First-principles data

trigonal BaMg$_{2}$AsBi [P3m1, trigonal] by r2SCAN -> volume per atom 30.5 Å^3/atom
1T-NbS$_{2}$ by HSE06+D3(BJ) -> incompressibility 61 GPa [experiment: NbS2 (3-layer polytype, R3m): bulk modulus 57 GPa (powder X-ray diffraction in a diamond anvil cell to 14 GPa)]
orthorhombic In$_{3}$Al$_{2}$P$_{4}$As [Imm2, orthorhombic] by mBEEF -> CBM effective mass 0.15 mₑ
triclinic CaMn$_{2}$NbO$_{6}$ [P1, triclinic] by PBEsol+DMFT -> highest long-lived on-site d-electron moment in the paramagnetic (PM) phase 4.815 μB, maximum instantaneous local moment of a d shell 4.834 μB